Crystal & Space group & System & Method & Atomic volume [A^3/atom] & observed \\
\hline
TaTiW₈ & P1̄ & - & HSE06 & 16.0 & - \\
Ba₂MgInAu₄Zn₄ & C2/m & - & r²SCAN+rVV10 & 22.4 & - \\
MgLaPt₂Al₂ & P3̄m1 & - & PBEsol & 19.3 & - \\
HfSe & P6₃/mmc & - & optB86b-vdW & 19.1 & - \\
lead(II) titanate & P2₁/m & (100) biaxial strain, ε = +3% & PBEsol & 15.7 & unstrained PbTiO3 (P4mm): volume 12.68 Å³/atom (298 K, diffraction) \\
Mg₂NbAu₃ & P4/mmm & - & HSE06 & 17.5 & - \\
Sr₅CaAg₄Zn₂ & C2/m & at a pressure of 4 GPa & PBEsol & 24.9 & - \\
Sc₂Te & P3̄m1 & - & PBEsol & 25.3 & - \\
InAuNiSn & P3m1 & +1.5% biaxial strain in the (11-20) plane & HSEsol+SOC & 19.0 & - \\
carborundum & Cmmm & at a pressure of 4 GPa & vdW-DF3-opt2 & 14.0 & SiC (R3m) at ambient pressure: volume 10.36 Å³/atom (diffraction) \\
Ga₃As₂Sb & Cmc2₁ & - & PET-OMAD-S (machine-learned potential) & 24.5 & - \\
ordered CdCl₁.₅Br₀.₅ & Pmm2 & - & r²SCAN+D3(BJ) & 26.4 & - \\
ZrSn2S4Se2 & P3m1 & -1.5% uniaxial strain along [11-20] & rVV10 & 24.3 & - \\
Hf3Sb & Pm-3m & - & r²SCAN & 21.4 & - \\
YGaSe2 & Pm & - & MACE-MPA-0 (machine-learned potential) & 23.0 & - \\
SnPbSi2O8 & P2/m & - & PET-OMAD-S+D3(BJ) (machine-learned potential) & 10.2 & - \\
CoAu₃ & R3̄m & - & HSE06 & 16.6 & - \\
VW & Fd3̄m & (111) biaxial strain, ε = +0.75% & r²SCAN+SOC & 14.7 & - \\
Ca2CdNSb & P4/mmm & - & HSE06 & 21.5 & - \\
CdB₂GeO₆ & R3̄ & - & revPBE0 & 9.9 & - \\
ordered Ga₁.₅In₀.₅S₃ & R3 & - & WC & 19.1 & - \\
SnHgSe₂ & P6₃mc & - & vdW-DF2 & 36.4 & - \\
Ga₄GeSb₂Te & I4̄2m & - & PBEsol & 27.4 & - \\
TaTi₂SiC₄ & P3m1 & - & r²SCAN & 12.7 & - \\